Computed values

| formula | symmetry | system | theory | remark | result | experiment |
|---|---|---|---|---|---|---|
| U2GeSe(001) surface | C2/c | - | r2SCAN+D4 | - | surface energy 0.99 J/m² | - |
| AlFe7 | I4/mmm | - | r2SCAN meta-GGA | - | volume 11.9 Å³ per atom | - |
| Sn16NbY7 | P-1 | - | r2SCAN meta-GGA | - | density 7.06 g/cm³; energy above competing phases 33 meV/atom; cohesive energy 4.19 eV/atom; states at Fermi level 0.39 per eV per atom | - |
| InBr(010) surface | Cmcm | - | r2SCAN+rVV10 | - | surface energy 0.20 J/m² | - |
| Nb2NaKTe4 | P-3m1 | - | r2SCAN+rVV10 | - | formation energy -0.78 eV per atom | - |
| Ni2Mg8Li9 | Cmmm | - | r2SCAN meta-GGA | - | density 1.81 g/cm³; energy above competing phases 46 meV/atom; cohesive energy 1.98 eV/atom; states at Fermi level 0.44 per eV per atom | - |
| Be8BCl3F16 | P6/m | - | r2SCAN+rVV10 | - | depth of the self-trapped hole's level 2.11 eV; hole self-trapping energy 0.81 eV | - |
| Ta2ScN2 | R-3m | - | r2SCAN meta-GGA | - | shear modulus 137 GPa; Young's modulus 352 GPa | - |
| Ag2S | Cmcm | element: Ag, temperature: 600, vacancies: 0 | PET-MAD corrected by r2SCAN, by classical dynamics | - | log tracer diffusion coefficient of Ag (or its upper limit) at 600 K in the perfect crystal -4.79 log₁₀ of cm²/s; log10 of Ag's ionic conductivity (or its upper limit) at 600 K in the perfect crystal, in dynamics under a potential corrected by DFT 0.53 S/cm | - |
| NiBi2O4 | P4/ncc | - | HSE06 hybrid DFT | - | calculated least direct gap 2.61 eV | - |
| pyrite IrO2 | - | - | r2SCAN meta-GGA | - | volume 9.7 Å³ per atom | IrO2 (P42/mnm): volume = 10.68 Å³/atom (diffraction) |
| HfBaSeS2 | Pnma | - | r2SCAN meta-GGA | - | net magnetic moment 0.00 μB per atom | - |
| Ag6(TeO6)(O2) | R-3 | - | HSE06 hybrid DFT | - | calculated band gap 0.67 eV | - |
| CoTe3 | P2/m | - | r2SCAN+rVV10 | - | volume 24.5 Å³ per atom | - |
| Pt2Ti4N3 | P-3m1 | (0001) surface, slab: large | r2SCAN meta-GGA | - | adsorption energy of F by r2SCAN 0.27 eV | - |
| Al2RbCs2AsSe3(10-1) surface | P2_1/m | - | r2SCAN+rVV10 | - | semilocal electron affinity 0.62 eV; semilocal ionisation energy 2.77 eV | - |
| Ta3ZnAg3BaO12 | R-3 | - | r2SCAN meta-GGA | - | largest atomic moment 0.32 μB; magnetisation 0.10 T; size of the spin polarisation at Fermi level 100 %; lead of parallel spins over the best other order 5 meV per magnetic atom | - |
| Pt3Hg2S8 | R-3m | - | r2SCAN meta-GGA | - | density 7.50 g/cm³; energy above competing phases 114 meV/atom; cohesive energy 3.47 eV/atom | - |
| V7Zr8Ge8 | P-4m2 | - | r2SCAN meta-GGA | the magnetic order is undecided | largest atomic moment 1.25 μB; magnetisation 0.00 T; size of the spin polarisation at Fermi level 0.00 % | - |
| ZnCo4MgB4 | P2/c | - | r2SCAN meta-GGA | - | bulk modulus 144 GPa | - |
| Hf2TiAu2B4 | Immm | - | r2SCAN meta-GGA | - | shear modulus 144 GPa; Young's modulus 353 GPa | - |
| NaSiSe2 | P2/c | start: r²SCAN | G₀W₀@r2SCAN | - | least direct gap by G0W0 from r2SCAN 3.47 eV; excess of the least direct gap over the band gap by G0W0 from r2SCAN 0.00 eV | - |
| Ni9Mg2La(02-21) surface | R-3m | - | r2SCAN meta-GGA | - | adsorption energy of H by r2SCAN -0.85 eV; adsorption energy of CO by r2SCAN -2.59 eV; adsorption energy of H less that of CO by r2SCAN 1.74 eV | - |
| Cu6Sn5 | C2/c | (21-1) surface | RPBE | - | work function 4.24 eV | - |